DFT results

At the DFT (PBE) level, In2GaAlO6 in R3, no. 146 ([1-100]–[0001] shear strain: +2.25%) shows an average nearest-neighbor distance of 1.972 Å, a minimum first-shell coordination distance d_min of O of 1.897 Å and a longest center-to-vertex distance in the O coordination polyhedron of 2.309 Å.
According to DFT (r2SCAN), Sr2TiPbO6 in P4/mmm, no. 123 (remark: doubtful) has a hole effective mass (harmonic mean over directions) of 0.533 m_0.
At the SevenNet-l3i5 (machine-learned potential) level, CaZn5 in P6/mmm, no. 191 shows a volume per atom of 18 Å^3/atom.
At the WC+SOC level, cubic BaFeO3 shows a net magnetic moment μ of 0.7 μ_B/atom. In experiments on BaFeO3 (Pm-3m), the saturation moment per atom is 0.7 μB (cubic perovskite, powder, in a saturating field, magnetisation).
According to EAM (force field), α-Ti in P63/mmc (remark: without LO-TO splitting) has a top zone-centre optical mode of 289 cm-1.
At the DFT (PBE) level, cubic SrVO3 (ε_biax = +1% in the (111) plane, all other strains zero) shows a net magnetic moment μ of 0.0 μ_B/atom.
At the DFT-LDA level, LuIn2GaO6 in R3, no. 146 (remark: doubtful) shows a hole effective mass (harmonic mean over directions) of 2.352 m_0.
According to DFT (PBEsol), Nb2TiVSe8 in C2/m, no. 12 has a density of states N(E) averaged over approximately EF ± 0.4 eV of 0.604 states/eV per atom and a spin polarization near the Fermi level of 25.50 %.
At the PW91 level, Ta2Nb3N5 in P-6m2, no. 187 (-1.5% (0001) biaxial strain) shows a calculated band gap of 0.0 eV.
According to HSE06@PBE, Cd2SnGeO6 in R3 (on the lattice of Zn2SnGeO6) has a calculated band gap of 3.8 eV.
According to PET-MAD-S 1.6 (machine-learned potential), Ta2Nb3P5 in P-6m2, no. 187 has a wavenumber of the lowest-lying optical phonon at the Brillouin zone centre (negative if imaginary) of 78.64 cm-1.
At the DFT-LDA level, In3GaTe2Se2 in F222, no. 22 shows a volume per atom of 27 Å^3/atom.
At the DFT (r2SCAN) level, rock-salt ZrC in Fm-3m, no. 225 (+1.6% (110) biaxial strain) shows a volume per atom of 13 Å^3/atom. As measured, unstrained ZrC (Fm-3m) has a volume of 12.98 Å³/atom (298 K, diffraction).
According to PET-OMat-S (machine-learned potential), Pt2Ni2GeSi3 in Pm, no. 6 has a bulk modulus B of 160 GPa.
According to DFT (PBE), In in C2/m, no. 12 has a density of states N(E) averaged over approximately EF ± 0.4 eV of 0.488 states/eV per atom.
According to hybrid DFT (HSE06), Mg2TiSiO6 in R3 has a calculated band gap of 5.2 eV.